Simulation summary

PET-OMAD-S (machine-learned potential) gives In2NSb (space group P3m1) (remark: doubtful: it relaxed to a cell whose proportions differ from the given one's by over 8%) a volume of 22.0 Å³/atom.
PET-OMAD-S (machine-learned potential) predicts that Sn₂CdO₃ (space group C2/m, no. 12) (-2.4% uniaxial strain along [010]) has a volume of 17.4 Å³/atom.
PBE predicts that GaAuSc (space group P6₃mc, no. 186) has a volume of 18.7 Å³/atom.
As measured, unstrained PdSe (P42/mbc) has a volume of 19.50 Å³/atom (153 K, diffraction). CHGNet 0.3.0 (machine-learned potential) gives PdSe (space group P42/m) (-1.2% uniaxial strain along [110]) a volume of 20.6 Å³/atom.
Measurements on unstrained BiFeO3 (R3c) find a volume of 12.40 Å³/atom (10 K, diffraction). CHGNet 0.3.0 (machine-learned potential) predicts that rhombohedral bismuth iron oxide (space group R3c, no. 161) (-3% uniaxial strain along [1-100]) has a volume of 12.7 Å³/atom.
PET-MAD-S 1.6 (machine-learned potential) predicts that Cd2SSe (space group Pmn21) has a volume of 27.0 Å³/atom.
PBE predicts that Cs3LuI3Br3 (space group R3m) (at 1 GPa) has a volume of 48.7 Å³/atom.
PBEsol predicts that ordered Hf₀.₂₅Zr₀.₇₅O₂ (space group P4̄2m, no. 111) (+1% biaxial strain in the (001) plane) has a volume of 11.2 Å³/atom.